Cs2NaInI6 in P4/mmm, under 1.5 GPa
functional: PBEsol
cell length a: 5.860 angstrom
unit-cell edge length c: 11.59 angstrom
D_calc: 4.860 g/cm³
mean NN distance: 3.073 angstrom
distance from indium to the closest atom in its first coordination shell: 2.761 angstrom
longest In bond length in the first coordination shell: 2.930 angstrom

KLaHfTiO6 in Pmm2
functional: PBEsol
cell length a: 3.987 angstrom
b: 15.94 angstrom
unit-cell edge length c: 4.032 angstrom
D_calc: 6.486 g/cm³
mean NN distance: 2.097 angstrom
distance from oxygen to the closest atom in its first coordination shell: 1.848 angstrom

Na2Co3PdO6 in C2/m
functional: PBE+U
cell length a: 10.44 angstrom
b: 6.015 angstrom
unit-cell edge length c: 6.560 angstrom
conventional-cell β: 122.2 degrees

Pt3PdGeSi3 in Pm, +3% biaxial strain in the (100) plane
functional: PBEsol
cell length a: 5.455 angstrom
b: 3.717 angstrom
unit-cell edge length c: 6.166 angstrom
D_calc: 11.27 g/cm³
mean NN distance: 2.438 angstrom
distance from palladium to the closest atom in its first coordination shell: 2.427 angstrom

Mo2GaC MAX phase, -2.4% biaxial strain parallel to (11-20)
functional: r2SCAN
cell length a: 3.028 angstrom
unit-cell edge length c: 12.76 angstrom
D_calc: 8.763 g/cm³
mean NN distance: 2.234 angstrom
distance from gallium to the closest atom in its first coordination shell: 2.697 angstrom
longest Ga bond length in the first coordination shell: 3.140 angstrom
experimental value: unstrained Mo2GaC (P63/mmc): a = 3.01, c = 13.18 Å (powder), density 8.79 g/cm³ (theoretical density from lattice parameters)

ordered W0.5Mo0.5S0.5Te1.5 in P3m1
functional: rVV10
cell length a: 3.492 angstrom
unit-cell edge length c: 13.81 angstrom
D_calc: 7.905 g/cm³
mean NN distance: 2.664 angstrom

fcc platinum
functional: r2SCAN
cell length a: 3.940 angstrom
D_calc: 21.18 g/cm³
mean NN distance: 2.786 angstrom
minimum Pt–neighbor distance d_min: 2.786 angstrom
experimental value: a = 3.923 Å (cubic, 300 K), density 21.45 g/cm³ (pure)

ordered Sc0.5Ga0.5N in P4/mmm, uniaxial [110] strain of +1.6%
functional: PBE
cell length a: 3.135 angstrom
unit-cell edge length c: 4.422 angstrom
D_calc: 5.453 g/cm³
mean NN distance: 2.195 angstrom
distance from scandium to the closest atom in its first coordination shell: 2.195 angstrom
longest Sc bond length in the first coordination shell: 2.238 angstrom